{"formula": "3R-MoS2", "case": "free-standing 2D crystal, 5 layers", "xc": "PBE+D3(BJ)", "theoretical energy band gap [eV]": 0.8}
{"formula": "Sn2ZnO3", "sg": "P21/m", "case": "sheet, 2 layers", "xc": "PBE+D3(BJ)", "theoretical energy band gap [eV]": 1.2}
{"formula": "wurtzite AlN", "sg": "P63mc", "case": "(10-10) surface, 8.1 Å film", "lab value": "bulk AlN (wurtzite, P63mc): band gap = 6.28 eV (300 K)", "xc": "HSE06+D3(BJ)-ATM", "theoretical energy band gap [eV]": 3.8}
{"formula": "GeBi2SeTe3", "sg": "R3m", "xc": "rev-vdW-DF2", "theoretical energy band gap [eV]": 0.0}
{"formula": "SnPtS3Se", "sg": "Pm", "xc": "HSE06@PBE", "theoretical energy band gap [eV]": 1.0}
{"formula": "Ga2AlAs3(11-20) surface", "sg": "P3m1", "case": "10.1 Å film", "xc": "HSE06", "theoretical energy band gap [eV]": 1.4}
{"formula": "SnSiTe", "sg": "P4/nmm", "xc": "rVV10", "theoretical energy band gap [eV]": 0.0}
{"formula": "ZrO2", "case": "(100)-cut slab, about 9 Å thick, with Ti for the outermost Zr", "xc": "PBE", "theoretical energy band gap [eV]": 1.7}
{"formula": "ordered WS0.25Se1.75", "sg": "Cm", "xc": "r2SCAN+D3(BJ)", "theoretical energy band gap [eV]": 1.1}
{"formula": "LaCuO2", "case": "(11-20) film, about 8 Å thick", "xc": "HSEsol", "theoretical energy band gap [eV]": 3.6}
{"formula": "monoclinic GaAlO3(001) surface", "sg": "C2/m", "case": "22.0 Å film", "lab value": "GaAlO3 (alloy, R-3c): band gap = 6.45 eV (film, XPS energy-loss onset)", "xc": "HSE06@PBE", "theoretical energy band gap [eV]": 3.5}
{"formula": "tetragonal BaPbO3", "xc": "PBEsol", "remark": "doubtful: the gap is so narrow that the bands may be crossed or inverted", "theoretical energy band gap [eV]": 0.1}